When tetragonal Ti-Cu-Al compound Ti5CuAl4 (#123) is calculated with DFT (r2SCAN), the computed band gap is 0.00 eV.

When tetragonal CsCa4As3 (cesium calcium arsenide) (#123) is calculated with M08-HX, the computed band gap is 3.02 eV.

When cubic Mg6GeO8 (#225) (biaxially strained by -4.5% in the (001) plane) is calculated with hybrid DFT (HSE06), the computed band gap is 6.51 eV.

We ran DD-r2SCANH on cubic manganese hexafluorozirconate (#225) and found that its computed band gap is 9.63 eV.

When trigonal GaAl2PAs2 (#156) (biaxially strained by -1.2% in the (0001) plane) is calculated with PBEsol+D3, the computed band gap is 1.02 eV.

When BaZnO2 (Cmcm) (-1% biaxial strain in the (001) plane) is calculated with hybrid DFT (HSE06), the computed band gap is 3.99 eV.

We ran hybrid DFT (HSE06) on tetragonal ordered RbNaSe0.5Te0.5 (#99) (lattice parameters set to K2Na2SeTe values) and found that its computed band gap is 2.91 eV.

We ran DFT-PBEsol on trigonal Ba3OSe2 (#164) (lattice parameters set to Ba3OS2 values) and found that its computed band gap is 1.50 eV.

When trigonal WHfVO6 (tungsten hafnium vanadium oxide) (#149) is calculated with PBEsol+DMFT (remark: not the ground state), the computed band gap is 1.62 eV.

When rhombohedral Ge7SSe5Te (#160) is calculated with hybrid DFT (HSE06), the computed band gap is 0.50 eV.

In experiments on unstrained Ti (P63/mmc), the band gap is 0 eV (a metal, no gap). We ran DFT-PBEsol on α-titanium (+2.4% equibiaxial strain in (10-10), other strain components zero) and found that its computed band gap is 0.00 eV.

In the lab, unstrained CaTiO3 (Pnma) shows a band gap of 3.49 eV. When rhombohedral calcium titanate (#148) (lattice parameters set to CaZrO3 values) is calculated with DFT (r2SCAN), the computed band gap is 3.83 eV.

We ran rev-vdW-DF2 on Sc2BiTe (C2/m) and found that its computed band gap is 0.00 eV.

When monoclinic InAlBP3 (#8) (under uniaxial strain of +2.4% in the [010] direction, other dimensions fixed) is calculated with DD-PBE0, the computed band gap is 1.09 eV.

We ran DD-RSH-CAM+SOC on rhombohedral ordered Mg0.8Zn0.2S (#160) and found that its computed band gap is 4.86 eV.

We ran HSEsol on orthorhombic KTiF5 (potassium titanium fluoride) (#71) (lattice parameters set to KZrF5 values) and found that its computed band gap is 6.31 eV.

When cubic Ba2CaSeO6 (#225) is calculated with GW (G0W0@r2SCAN), the computed band gap is 4.80 eV.

When triclinic NICl (#2) is calculated with rVV10, the computed band gap is 0.96 eV.

We ran HISS on hexagonal ordered Cd0.5Hg0.5Se0.5Te0.5 (#187) and found that its computed band gap is 1.05 eV.

Measurements on BN (3-layer polytype, R3m) at ambient pressure find an optical gap of 5.95 eV (8 K, micro-photoluminescence). We ran rev-vdW-DF2 on r-BN (R3m) (at 3 GPa) and found that its computed band gap is 3.93 eV.

When cubic FePdRhGe (iron palladium rhodium germanide) (#216) is calculated with PBEsol+DMFT, the computed band gap is 0.00 eV.

We ran DFT (LDA) on MgHgTe2 (Pmn21) (on the lattice of MgCdTe2) and found that its computed band gap is 0.77 eV.

We ran DFT (r2SCAN) on orthorhombic La-Au-Al compound LaAuAl (#44) (lattice parameters set to LaZnAl values) and found that its computed band gap is 0.00 eV.

Experimentally, MgTiO3 (R-3) has a band gap of 3.7 eV (298 K). We ran DD-r2SCANH on LiNbO3-type magnesium titanate (#161) and found that its computed band gap is 5.58 eV.